Simulation summary

When VTiB<sub>4</sub> (space group P6/mmm) is calculated with PBEsol, the ΔE<sub>f</sub> is -0.96 eV per atom.
When Mg3Au2Zn (space group Cmmm) is calculated with HSE06 (remark: doubtful: it includes the strain energy of another functional's geometry), the ΔE<sub>f</sub> is -0.43 eV per atom.
We ran HSE06 on Ag<sub>5</sub>H<sub>4</sub>F (space group R-3m) (remark: doubtful: it includes the strain energy of another functional's geometry) and found that its ΔE<sub>f</sub> is 0.01 eV per atom.
We ran BEEF-vdW on K2CdSiSe4 (space group I-42m) and found that its ΔE<sub>f</sub> is -0.89 eV per atom.
When CdZnSSe (space group Cm) is calculated with optB86b-vdW (remark: doubtful: it includes the strain energy of another functional's geometry), the ΔE<sub>f</sub> is -0.69 eV per atom.
When CsZnI3 (space group Cmc21) is calculated with PBEsol, the ΔE<sub>f</sub> is -1.18 eV per atom.
We ran PET-MAD-S 1.6 (machine-learned potential) on TiHf<sub>2</sub>Sc<sub>6</sub>Mg<sub>3</sub> (space group Cmmm) and found that its ΔE<sub>f</sub> is 0.03 eV per atom.
When La3Au (space group P4/mmm) is calculated with HSE06 (remark: doubtful: it includes the strain energy of another functional's geometry), the ΔE<sub>f</sub> is -0.37 eV per atom.
We ran PET-OMat-S (machine-learned potential) on CuAgSc<sub>2</sub> (space group Cmcm) and found that its ΔE<sub>f</sub> is -0.26 eV per atom.
When ordered NbGa<sub>0.5</sub>Al<sub>1.5</sub> (space group R-3m) is calculated with PBEsol, the ΔE<sub>f</sub> is -0.27 eV per atom.
When AuCs<sub>2</sub>I (space group R3m) is calculated with PBEsol, the ΔE<sub>f</sub> is -0.89 eV per atom.
We ran optB86b-vdW on AgCu<sub>3</sub>YMg (space group R3m) (remark: doubtful: it includes the strain energy of another functional's geometry) and found that its ΔE<sub>f</sub> is -0.22 eV per atom.
When WFe2ScN (space group P4/mmm) is calculated with WC (remark: doubtful: it includes the strain energy of another functional's geometry), the ΔE<sub>f</sub> is -0.26 eV per atom.
We ran PET-OMat-S (machine-learned potential) on Hg<sub>2</sub>Cd<sub>2</sub>BeTe<sub>5</sub> (space group P1) and found that its ΔE<sub>f</sub> is -0.31 eV per atom.
When Ag<sub>2</sub>LiCsBr<sub>4</sub> (space group I222) is calculated with mBEEF, the ΔE<sub>f</sub> is -1.26 eV per atom.
We ran HSE06 on Nb<sub>2</sub>Ba<sub>2</sub>O<sub>7</sub> (space group C2/m) and found that its ΔE<sub>f</sub> is -2.96 eV per atom.
When TaNbN (space group P4/nmm) is calculated with PBEsol, the ΔE<sub>f</sub> is -0.84 eV per atom.
When NaBr (space group P42/mnm) is calculated with PBEsol, the ΔE<sub>f</sub> is -1.58 eV per atom. In experiments on NaBr (Fm-3m), the formation enthalpy is -361 kJ/mol (compiled standard enthalpy).
When ordered SnS<sub>0.5</sub>Te<sub>0.5</sub> (space group Pmn2<sub>1</sub>) is calculated with LDA, the ΔE<sub>f</sub> is -0.37 eV per atom.
When LaHTe<sub>2</sub> (space group P2<sub>1</sub>/m) is calculated with PBEsol+D3(BJ) (remark: doubtful: it includes the strain energy of another functional's geometry), the ΔE<sub>f</sub> is -0.80 eV per atom.
When CdPt<sub>2</sub>Sc (space group I-4m2) is calculated with RPA@r²SCAN, the ΔE<sub>f</sub> is -0.87 eV per atom.
When Al<sub>2</sub>AgLiTe<sub>3</sub>Se (space group Cm) is calculated with PET-OMat-S (machine-learned potential), the ΔE<sub>f</sub> is -0.60 eV per atom.
When vacancy-ordered double perovskite cesium hexachlorogermanate (space group Fm-3m) is calculated with MACE-MPA-0 (machine-learned potential), the ΔE<sub>f</sub> is -1.55 eV per atom. Measurements on it find a formation enthalpy of -1451 kJ/mol (single crystal, 298 K).
When Ti4MoWC4 (space group Pm) is calculated with SevenNet-l3i5 (machine-learned potential), the ΔE<sub>f</sub> is -0.65 eV per atom.
We ran HSE06 on AgNi<sub>2</sub>W (space group P4/mmm) (remark: doubtful: it includes the strain energy of another functional's geometry) and found that its ΔE<sub>f</sub> is 0.24 eV per atom.
We ran HSE06 on cesium hafnium bromide (space group R-3m) (remark: doubtful: it includes the strain energy of another functional's geometry) and found that its ΔE<sub>f</sub> is -1.90 eV per atom. Experiment gives Cs2HfBr6 (Fm-3m) a formation enthalpy of -1793 kJ/mol (298 K).
We ran HSE06 on PtTi<sub>3</sub>Hf<sub>2</sub> (space group R-3m) and found that its ΔE<sub>f</sub> is -0.48 eV per atom.
We ran HSE06 on Zn<sub>3</sub>HgSTe<sub>3</sub> (space group P3m1) and found that its ΔE<sub>f</sub> is -0.54 eV per atom.
We ran r²SCAN+D3(BJ) on ordered AlP<sub>0.25</sub>As<sub>0.75</sub> (space group P-4m2) (remark: doubtful: it includes the strain energy of another functional's geometry) and found that its ΔE<sub>f</sub> is -0.63 eV per atom.
We ran r²SCAN-L on HfTaCSb (space group P-6m2) and found that its ΔE<sub>f</sub> is -0.58 eV per atom.
When beryllium fluoride (space group I-42d) is calculated with r2SCAN, the ΔE<sub>f</sub> is -3.50 eV per atom. In the lab, BeF2 (phase not stated) shows a formation enthalpy of -1026.8 kJ/mol (298 K).
We ran SevenNet-l3i5 (machine-learned potential) on IrMo (space group P4/mmm) and found that its ΔE<sub>f</sub> is -0.27 eV per atom.